DFT results

- AlLiCs2Cl6 (space group Fm-3m), Cd substitutional on Al, 1/4 substitution: RS-DDH (remark: doubtful) total magnetization of the cell 1 μ_B
- L10 NiPt (space group P4/mmm), Ag substituting for Ni, 1 in 16: SevenNet-l3i5 (machine-learned potential) substitutional energy 1.00 eV
- Ta3Ti3C4Si2 (space group P-3m1), neutral N interstitial defect, 48-site supercell, all Δμ = 0 relative to the elemental phases: r2SCAN+rVV10 (remark: doubtful: it includes the strain energy of another functional's geometry) defect formation enthalpy ΔHf -1.35 eV
- BiGaPt2Zr2 (space group I-42d): vdW-DF-C09 computed largest spacing between adjacent energy levels near the Fermi level 0.943 eV, computed energy gap between occupied and unoccupied states 0.943 eV
- Al2Ag3Sc (space group P63/mmc): HSE06 hybrid DFT density of states within about 0.4 eV of the Fermi energy 0.351 states/eV per atom
- Sn2Zn2CaBa (space group P-3m1), (11-20) slab, film 7.0 angstroms in thickness: HSE06 hybrid DFT ionization energy 3.85 eV
- PtSc6Te2 (space group P-62m): DFT-LDA (remark: doubtful: it includes the strain energy of another functional's geometry) heat of formation -0.93 eV atom⁻¹
- HgK4P2 (space group R-3m), (11-20) slab, film 8.4 angstroms in thickness: r2SCAN meta-GGA ionization energy 2.80 eV
- MgCu6Al (space group P-6m2), neutral Mg-on-Cu antisite (site 2 of 2), 24-atom cell, from the pure elements: DFT (PBEsol) defect formation enthalpy ΔHf 0.55 eV
- Na2Te3Mo3O16 (space group C2), neutral O vacancy defect (site 6 of 8), simulation box of 24 atoms: DD-RSH-CAM (remark: doubtful) computed largest spacing between adjacent energy levels near the Fermi level 3.917 eV; vs lab value: undoped Na2Te3Mo3O16 (C2): band gap 2.95 eV
- Ca3SiO (space group Imma), P substitutional on Si, 1/8 substitution: r2SCAN meta-GGA unit-cell parameter a 6.622 Å, b-axis length 9.361 Å, c-axis length 6.650 Å, average distance from the impurity site to the 12 nearest atoms 3.341 Å, ΔV_atom/V_atom -0.632 %
- AlWNb2C2 (space group P63mc): r2SCAN+SOC density of states within about 0.4 eV of the Fermi energy 0.387 states/eV per atom
- AuWTa (space group P4/nmm): SCAN+rVV10 density of states within about 0.2 eV of the Fermi energy 0.663 states/eV per atom
- Pt2Cu2Al (space group R-3m), neutral Cu-on-Al antisite, 35-atom cell: DFT (PBEsol) density of states within about 0.4 eV of the Fermi energy 0.568 states/eV per atom
- diarsenic pentasulfide (As2S5) (space group Fdd2), Te substitutional on S (next to 2 As), with 3.33% tellurium: HSE06 hybrid DFT b-axis length 23.20 Å, average distance from the impurity site to the 2 nearest atoms 2.602 Å
- zinc-blende AlP (space group F-43m), Br substituting for P, 6.25% Br: DFT-LDA (remark: doubtful) total magnetization of the cell 0.126 μ_B, maximum local spin moment 0.004 μ_B